Simulation summary

Formula; Space group; Case; Functional; Remark; Result; experiment
PbSi5C3Ge3; Pm; -; PBEsol; doubtful: the result may have an error that comes from the set-up or the analysis; "a 7.562 Å; c 8.746 Å; conventional unit-cell parameter β 109.0 °"; -
monoclinic CuZnO₂; Cm, No. 8; -; MACE-MPA-0 (machine-learned potential); -; "Hill shear modulus 22.69 GPa; E_Hill 64.04 GPa"; -
orthorhombic manganese molybdate; Cmmm, No. 65; +1% biaxial strain in the (010) plane, other dimensions held; LDA; -; "density of electronic states g(E) within roughly 0.2 eV on either side of the Fermi level 0.519 states/eV per atom; near-EF spin polarization -46.63 %; largest local spin magnetic moment μ_spin 2.171 μB; strain energy 3.979 meV/atom; mean in-plane stress σ∥ (positive = tensile) 6.962 GPa"; -
trigonal Ga₅AlN₆; P3m1, No. 156; -2.4% biaxial strain in the (10-10) plane; GFN1-xTB (tight binding); -; V/N 12.5 Å^3/atom; -
monoclinic scandium tantalate; Pc, No. 7; -2% biaxial strain in the (010) plane; r2SCAN; -; "a 4.935 Å; unit-cell parameter b 5.154 Å; c 5.075 Å; crystallographic density Dx 7.554 g/cc; mean nearest-neighbor separation 1.997 Å; shortest Sc–X distance (X in the first shell) 2.048 Å"; -
rock salt tantalum carbide; Fm3̄m, No. 225; -; r2SCAN; -; V/N 11.1 Å^3/atom; volume = 11.04 Å³/atom (diffraction)
CsCo2Ta3O10; P4/mmm; -; PBE+U; -; calculated k-mesh bandgap (can be wider than the actual bandgap, values under 0.1 eV given as 0) 0.42 eV; -
orthorhombic phosphorus pentaselenide; Fdd2, No. 43; -; PBE+rVV10L; -; harmonic average of the effective mass of holes over crystal directions 0.845 m_e; -